Calculated properties

ordered LiIn₀.₅Ga₀.₅O₂ (I-4) by PBEsol → min. optical phonon freq. at Γ (imag. as negative) 152.3 1/cm, ⟨ε_∞⟩ 3.733, directionally averaged long-wavelength refractive index 1.932, Δn (n_e − n_o) 0.055
monoclinic SiAs by DD-PBE0 → calculated VBM–CBM gap 1.41 eV; vs expt.: band gap 1.45 eV (powder, diffuse reflectance)
B2 CoHf (Pm-3m) by HSE12 → mean density of states in a window of roughly ±0.4 eV centred on E_F 0.240 states/eV per atom, spin polarization around the Fermi energy 71.64 %, maximum local spin moment 1.772 Bohr magnetons
PtFe₂Ni (R-3m) by PBEsol+DMFT → max. long-lived d moment (PM state) 2.481 Bohr magnetons, largest unscreened (instantaneous) d-shell local moment 2.732 Bohr magnetons
NbPtGa (F-43m), under uniaxial strain of -1% in the [001] direction by LDA → calculated VBM–CBM gap 0.39 eV
Hg₃SbS₄ (P-43m) by LAK (remark: doubtful: it includes the strain energy of another functional's geometry) → ΔH_f 0.08 eV/atom
Hf₃Pd₂ (I4/mmm) by MACE-MPA-0 (machine-learned potential) → max. Γ phonon freq. (computed cell) 161.8 1/cm
HfNbV₂C₄ (Pmm2) by PBEsol → Debye temperature from elastic wave velocities 723.0 K